Simulation summary

Crystal	Symmetry	Case	experimental value	Theory	Remark	Result
NiFr2F6	Fm-3m	-	-	DFT-PBEsol	-	calculated bandgap energy 1.6 eV
V2Ti2Si2C	Cm	-	-	MS1	-	D(E) averaged from about 0.2 eV below to about 0.2 eV above E_F 0.581 states/eV per atom
copper molybdate-III	-	+2% biaxial strain in the (001) plane	unstrained CuMoO4 (P-1): volume 11.13 Å³/atom (diffraction)	DFT-r2SCAN	-	average volume per atom 11 A^3/atom
Cs2TeO2F4	I4/mmm	at 3 GPa	-	DFT-HSE06	doubtful: two programs disagree under PBEsol	average volume per atom 20 A^3/atom
Sr3Ag2Zn2As4	P-3m1	-	-	PET-MAD-S 1.6 (machine-learned potential)	-	lowest optical phonon frequency at Γ (imaginary shown as negative) 38.95 cm^-1
SrMnO3 (strontium manganite)	R-3c	spins alternating (0001) planes	-	r2SCAN+SOC	doubtful: it includes the strain energy of another functional's geometry	energy difference ΔE with respect to the ferromagnetically initialised state -87.38 meV per Mn atom
In5AlP3Sb3	P3m1	-	-	AM05	-	formation energy from the elements -0.1 eV atom⁻¹
Sr2Ge3S8	C2/m	-	-	DFT-r2SCAN	-	average volume per atom 23 A^3/atom
W2Si3C5	Imm2	+3% uniaxial strain along [010], other dimensions held	-	MACE-MPA-0 (machine-learned potential)	-	strain energy 8.894 meV atom⁻¹; applied uniaxial stress (σ > 0 for tension) 7.998 GPa
TlBiF6	Fm-3m	-	-	DFT-r2SCAN	-	average volume per atom 22 A^3/atom
Ta2Au	I4/mmm	-	-	EAM (force field)	doubtful: it relaxed to a cell whose proportions differ from the given one's by over 8%	average volume per atom 18 A^3/atom
Pd6CoFe	P4/mmm	-	-	DFT-PBEsol	-	orbital moment of the most magnetic element 0.071 Bohr magnetons; VRH Poisson's ratio 0.334; isotropic aggregate V_P 5.162 km/s; polycrystalline transverse sound velocity 2.579 km/s; Debye temperature derived from elastic moduli 358.7 K
AgCuSc2O4	C2/m	at 3 GPa	-	DFT-r2SCAN	-	calculated E_g^dir 2.716 eV
Au3Mn5	P4/mmm	-	-	PBEsol+DMFT	not the ground state	maximum dynamically screened moment of a d shell in the paramagnetic state 3.782 Bohr magnetons; largest equal-time local magnetic moment of any d shell 3.880 Bohr magnetons
RuTiSi	Pnma	-1% uniaxial strain along [010]	-	DFT-HSE06	-	calculated bandgap energy 0.0 eV
ReMnB8	P2/m	-	-	DFT-r2SCAN	-	isotropic aggregate V_P 9.262 km/s; polycrystalline transverse sound velocity 5.790 km/s; Debye temperature derived from elastic moduli 959.0 K
CuPt4Mn3	P4/mmm	-	-	DFT (LDA)	not the ground state; doubtful: it includes the strain energy of another functional's geometry	formation energy from the elements -0.1 eV atom⁻¹
RuPd4PtSi3	Amm2	-	-	N12	-	D(E) averaged from about 0.2 eV below to about 0.2 eV above E_F 0.416 states/eV per atom
CaSrGeO4	Cmcm	-	-	DFT-PBEsol	-	compression modulus 138 GPa
SnAgCu4	C2	-	-	DFT-PBEsol	-	calculated bandgap energy 0.0 eV
SnHgF6	R-3	-	-	DFT-HSE06	-	calculated bandgap energy 4.5 eV
ZnPb2MgS4	I-4	at 3 GPa	-	DFT-PBEsol	doubtful: the cells may differ in a second way, such as a distortion that only some of them made, so their differences needn't come from the stated change	volumetric strain -18.48 %
GaAl4As5	I-4	-	-	DFT-r2SCAN	-	compression modulus 76 GPa
NiSi2P3	Cc	-	-	DFT-r2SCAN	-	volumetric mass density 3.358 g cm⁻³; mean nearest-neighbour (NN) spacing 2.191 Å; unit-cell edge length a 6.396 Å; unit-cell parameter b 10.97 Å; length of lattice vector c 6.208 Å; conventional-cell β 109.4 °